Calculated properties

Compound	Space group	Case	experimental value	Method	Remark	Calculated band gap [eV]
TiNbCu4	Amm2	+0.5% biaxial strain in the (001) plane	-	PBEsol	-	0.00
HfRu₂W	Pmmm	-	-	WC	-	0.00
CoMo₂NiSi₂	R3̄m	+1% biaxial strain in the (0001) plane	-	optB88-vdW	-	0.00
Al₂CaGe₂	P3̄m1	-	-	TPSS	-	0.00
Bi₂CuSn	C2/m	at 0.5 GPa	-	PBE	-	0.00
1T-tin diselenide	-	+1.5% shear strain between [1-100] and [11-20]	unstrained SnSe2 (CdI2 type, P-3m1): band gap = 0.97 eV (single crystal, 300 K, indirect, forbidden transitions, optical absorption edge)	LDA	doubtful: the gap is so narrow that the bands may be crossed or inverted	0.12
ordered In₀.₅Ga₀.₅N	Cm	+5.4% shear strain between [100] and [010]	In0.5Ga0.5N (alloy, wurtzite, P63mc): band gap = 1.75 eV (film, 295 K, optical absorption)	PBE0@PBE	-	2.00
AlBN2	P-6m2	-	-	HSEsol	-	3.61